First-principles data

According to DFT-PBEsol, chalcopyrite AgGaS2 in I-42d has an enthalpy of formation of -0.52 eV/atom. In experiments on AgGaS2 (I-42d), the formation enthalpy is -302.8 kJ/mol, or -0.7846 eV/atom (298 K, EMF). At the DFT-HSE06 level, Ti2Fe3As2 in R3m shows an average volume per atom of 12.6 Å³/atom. According to DFT-r2SCAN, HfTiIr in No. 74 has a D_calc of 13.51 g/cm3, an average nearest-neighbour interatomic distance of 2.717 Å, a lattice parameter a of 5.309 Å, a unit cell dimension b of 5.467 Å, a c-axis lattice parameter of 7.091 Å and an average distance d_avg from Hf to the 16 nearest atoms of 3.122 Å. According to MACE-MPA-0 (machine-learned potential), Zr2Ir3Ni3 in Pmmm has an elastic Debye temperature θD of 396.9 K. According to rev-vdW-DF2, LiTlBr4 in No. 12 has a D_calc of 5.189 g/cm3, an average nearest-neighbour interatomic distance of 2.689 Å, a lattice parameter a of 13.95 Å, a unit cell dimension b of 4.050 Å, a c-axis lattice parameter of 6.730 Å and a conventional unit-cell parameter β of 116.7 deg. At the PET-MAD-S 1.6 (machine-learned potential) level, Mo3W3Ge2 in No. 148 (superlattice with 2/2 periodicity) shows an average volume per atom of 15.2 Å³/atom. At the DFT-HSE06 level, Ta4ReWCr2 in No. 25 shows an average volume per atom of 15.5 Å³/atom. According to EAM (force field), AlAg in No. 164 (superlattice with 4/4 periodicity) has an average volume per atom of 17.1 Å³/atom. In experiments on AlAg (R-3m), the volume is 17.18 Å³/atom (diffraction). At the DFT-HSE06 level, ramsdellite TiO2 in No. 62 shows a lattice parameter a of 9.439 Å, a unit cell dimension b of 2.957 Å, a c-axis lattice parameter of 4.891 Å, a D_calc of 3.886 g/cm3, an average nearest-neighbour interatomic distance of 1.885 Å and an average distance d_avg from Ti to the 6 nearest atoms of 1.960 Å. In experiments on TiO2 (Pnma), a = 9.459, b = 2.958, c = 4.902 Å (diffraction, on the paper's own axes) and the density is 3.87 g/cm³ (TiO2-R (ramsdellite)). At the rVV10 level, FeCoPt6 in No. 166 (superlattice with 2/2 periodicity) shows an average volume per atom of 15.2 Å³/atom. According to DFT (LDA), Cu3Ni3Sn2 in P-6m2 (1 + 1 superlattice) has a R(589 nm) of 53.36 %, a 589 nm refractive index of 2.569, an extinction coefficient κ (λ = 589 nm) of 3.049, a 193 nm refractive index of 1.493 and an extinction coefficient κ (λ = 193 nm) of 2.153. According to B3PW91, Ag2SiTeSe2 in No. 36 has an optical transition energy (median) of 5.423 eV. At the DFT (LDA) level, Sr4CdInSi2 in No. 25 (superlattice with 1/1 periodicity) (remark: doubtful: it includes the strain energy of another functional's geometry) shows an enthalpy of formation of -0.40 eV/atom. According to DFT (LDA), Li2Lu2Pd2SiGe in P3m1 (3 + 3 superlattice) has an electron effective mass m* of 0.34 mₑ. At the MACE-MPA-0 (machine-learned potential) level, Ce2Au2SiGe in P3m1 (1 + 1 superlattice) shows an incompressibility of 73 GPa. According to MS2, BaPtInGe2 in I4mm has an electronic DOS in a window of about ±0.4 eV centered on the Fermi energy of 0.348 states/eV per atom.